First-principles data

B2NSb, 2D sheet
functional: hybrid DFT (HSE06)
calculated smallest direct gap: 0.901 eV

As3SbSe2Te4 (space group Pm, #6)
functional: HSE06+D3
calculated smallest direct gap: 0.617 eV

β-InSe, shear strain of +3.6% between the [1-100] and [11-20] directions
functional: B3PW91
calculated smallest direct gap: 1.570 eV
measured: unstrained InSe (P63/mmc): band gap = 1.28 eV

SnHg3Se4 (space group I-42m)
functional: hybrid DFT (HSE06)
calculated smallest direct gap: 1.622 eV

Si2H2Cl4 (space group P21/c), at 1 GPa
functional: HSE06+D3
calculated smallest direct gap: 5.842 eV

AsCdSbSr2 (space group Cmc21, #36)
functional: PBEsol+D3(BJ)
calculated smallest direct gap: 0.423 eV

C22H18B2 (space group P21/c), at 2 GPa
functional: DFT-LDA
calculated smallest direct gap: 2.056 eV

MgCdZnHgTe4 (space group Pmm2)
functional: HSE12s
calculated smallest direct gap: 1.524 eV

scheelite-type BaWO4 (space group I41/a), -3.6% uniaxial strain along [001]
functional: TPSSh
calculated smallest direct gap: 5.823 eV

AlLu2O6Sc (space group C2/m, #12)
functional: hybrid DFT (HSE06)
calculated smallest direct gap: 5.547 eV
hole mass (harmonic mean over directions): 1.174 m_e

Al3As2InP2 (space group P3m1, #156)
functional: DD-PBE0
calculated smallest direct gap: 2.238 eV

tetragonal CaO3Ti, -0.75% axial strain in the [110] direction
functional: DFT (PBEsol)
calculated smallest direct gap: 2.379 eV
measured: unstrained CaO3Ti (orthorhombic perovskite, Pnma): smallest direct gap = 3.5 eV (Gamma-Gamma, approximate)

geikielite (MgO3Ti) (space group R-3, #148), -3% axial strain in the [0001] direction
functional: DFT (r2SCAN)
calculated smallest direct gap: 4.057 eV
measured: unstrained MgO3Ti (R-3): band gap = 3.7 eV (298 K)

Cd3PbS2Se2 (space group R3m, #160)
functional: hybrid DFT (HSE06)
calculated smallest direct gap: 2.016 eV

BaCdAsF (space group P4/nmm), -0.75% uniaxial strain along [001]
functional: GW (G₀W₀@HSE06)
calculated smallest direct gap: 1.910 eV

PoSe2 (space group C2/m, #12)
functional: HSE06+D3(BJ)
calculated smallest direct gap: 0.882 eV
shear modulus (Hill average): 24.67 GPa
Young's modulus (Hill average): 61.58 GPa
Poisson's ratio (Hill average): 0.248

GaAl3P3Sb (space group R3m)
functional: TPSS
calculated smallest direct gap: 0.651 eV

AlB5N4P2 (space group R3, #146), biaxial ε_∥ = -0.5%, (0001) plane
functional: DFT (PBEsol)
calculated smallest direct gap: 2.436 eV

O4TiZr (space group C2/m, #12), +3% strain along [001], no Poisson relaxation
functional: hybrid DFT (HSE06)
calculated smallest direct gap: 4.963 eV
median energy of the optical transitions: 8.618 eV
measured: unstrained O4TiZr (alloy, Pbcn): band gap = 3.65 eV (diffuse reflectance at room temperature)

AgS8Sc5 (space group F-43m, #216), biaxial ε_∥ = +0.5%, (111) plane
functional: DFT (r2SCAN)
calculated smallest direct gap: 1.692 eV

C7H7ClO4 (space group P-1, #2), biaxial ε_∥ = +4.5%, (010) plane
functional: DSH
calculated smallest direct gap: 5.922 eV

MgAgScSe3 (space group Cm), on the lattice of MgAgGaSe3
functional: r2SCAN0
calculated smallest direct gap: 3.678 eV

O3Sn2Te2Zn3 (space group P1, #1)
functional: r2SCAN+D3(BJ)-ATM
calculated smallest direct gap: 1.128 eV

rosiaite (O6PbSb2), external pressure of 7.5 GPa
functional: DFT-LDA
calculated smallest direct gap: 2.193 eV

B2CS (space group I-42d, #122)
functional: DFT-LDA
calculated smallest direct gap: 1.308 eV

ilmenite-type CaO3Sn
functional: hybrid DFT (HSE06)
calculated smallest direct gap: 5.112 eV

Ga2MgO4 (space group Pnma, #62), shear strain of +3.38% between the [100] and [010] directions
functional: DFT (r2SCAN)
calculated smallest direct gap: 3.864 eV

Ga2SeS (space group R3m)
functional: GW (G₀W₀@PBEsol)
calculated smallest direct gap: 2.239 eV

Tl4HClBr2 (space group P2/m)
functional: WC
calculated smallest direct gap: 1.986 eV

CdSe3Zn2 (space group Cmc21, #36)
functional: DFT (PBEsol)
calculated smallest direct gap: 0.974 eV

Ba2SnTiO6 (space group Fm-3m), -4.5% uniaxial strain along [110]
functional: hybrid DFT (HSE06)
calculated smallest direct gap: 4.672 eV
energy relative to the unstrained cell: 25.52 meV/atom
uniaxial stress, positive in tension: -13.67 GPa

Ca2CdPSb (space group Cmc21, #36), -1% axial strain in the [100] direction
functional: hybrid DFT (HSE06)
calculated smallest direct gap: 1.367 eV